DFT results

According to vdW-DF, the (100) surface of Ge3Si (C2/m) (19.5 Å film, hydrogen-capped) (remark: doubtful: it includes the strain energy of another functional's geometry) has a surface energy relative to the bulk and H2 molecules of 0.308 J/m².
At the DFT-PBEsol level, a (10-10) slab of AuCdSn2 (P-3m1) (11.7 Å slab) shows a surface energy of 0.59 J/m2.
At the DFT (LDA) level, the (111) surface of YSn3 (Pm-3m) (10.6 Å film) (remark: doubtful) shows a density of states within about 0.2 eV of the Fermi level of 0.592 states/eV per atom.
According to PBEsol+D3(BJ), a two-dimensional (2D) nanosheet of SnSSe (Cm) (2-layer slab) has a calculated band gap of 0.77 eV. In the lab, SnSSe (alloy, P-3m1) shows a band gap of 1.59 eV (nanostructure, diffuse reflectance).
At the DFT-PBEsol level, SrMn2P2 (P-3m1) shows a formation energy of -0.66 eV/atom.
According to PET-OMat-S (machine-learned potential), TiMoC (P3m1) has a bulk modulus of 210 GPa.
According to DFT-PBE, a (10-10) film of NaHg2 (about 14 Å thick, with Ag for the outermost Hg) has a work function of 3.91 eV.
According to rVV10, O substituting for N in Al2NP (R3m) (6.25% O) has a calculated widest gap near the Fermi level of 0.250 eV and a calculated gap between filled and empty levels of 0.000 eV.
According to DFT (LDA), the (11-20) surface of Cd2STe (P3m1) (4.3 Å film) has an electron affinity of 3.70 eV.
At the HSE06@PBE level, a two-dimensional (2D) nanosheet of InGaSe2 (Cm) (1 layer thick) shows a calculated band gap of 2.29 eV.
At the r²SCAN+rVV10 level, a two-dimensional (2D) nanosheet of PbSnO2 (Pmm2) (2-layer slab) (remark: doubtful) shows an electron affinity of 3.26 eV.
According to optB88-vdW, a (110) slab of Ta3Ti (Fm-3m) (4.7 Å slab) has a work function of 4.13 eV.
At the PBE+D3(BJ) level, a two-dimensional (2D) nanosheet of YCI (C2/m) (2-layer slab) shows a work function of 4.36 eV.
According to MACE-MPA-0+D3(BJ) (machine-learned potential), a (100) slab of beta-gallia (6.1 Å slab) has a surface energy of 0.67 J/m2.
According to DFT-PBEsol, the (11-20) surface of Al2O3 (R-3) (9.6 Å film) has an electron affinity of 3.63 eV. As measured, Al2O3 (phase not stated) has an electron affinity of 1.35 eV.
At the DFT-PBE level, a (10-10) slab of Sc2AlN3 (P-3m1) (10.8 Å slab) shows a mean distance to the nearest neighbour of 2.037 Å, a distance between the film's outermost nuclei of 9.479 Å and a shortest distance between two atoms of 1.891 Å.